Simulation summary

| Crystal | Symmetry | Method | Atomic volume [Å³ per atom] | measured |
|---|---|---|---|---|
| Pt2NiMn3Sb3 | Imm2, no. 44 | DFT-r2SCAN | 19.0 | - |
| Mn5B16 | P2/m | DFT-r2SCAN | 7.4 | - |
| KCoF3 | I4/mcm | DFT-r2SCAN | 13.3 | KCoF3 (Pm-3m): volume 13.49 Å³/atom (diffraction) |
| KHg4 | Cmcm | DFT-r2SCAN | 30.5 | - |
| SnK2GeF6 | Pm, no. 6 | rev-vdW-DF2 | 19.3 | - |
| VNi2Be | P4/mmm | DFT-r2SCAN | 10.1 | - |
| NaHPO3F | Cc, no. 9 | r2SCAN+rVV10 | 12.6 | - |
| scandium sesquioxide | R-3c, no. 167 | DFT-r2SCAN | 11.7 | Sc2O3 (Ia-3): volume 11.80 Å³/atom (diffraction) |
| ZrCa4O6 | C2/m, no. 12 | r2SCAN+rVV10 | 14.2 | - |
| SnIn2TeBr2 | Cmmm, no. 65 | r2SCAN+rVV10 | 31.6 | - |
| RhSrF8 | P-1, no. 2 | DFT-r2SCAN | 15.1 | - |
| Ba2SiTe4 | P21/m | DFT-r2SCAN | 38.2 | - |
| BaHgC2O6 | P21/c, no. 14 | DFT-r2SCAN | 15.8 | - |
| α-silver vanadium trioxide | - | r2SCAN+rVV10 | 13.6 | volume 14.08 Å³/atom (diffraction) |
| K3Ru4P5 | C2/m | r2SCAN+rVV10 | 21.3 | - |
| TiLi2Cl5 | P2/m, no. 10 | DFT-r2SCAN | 20.9 | - |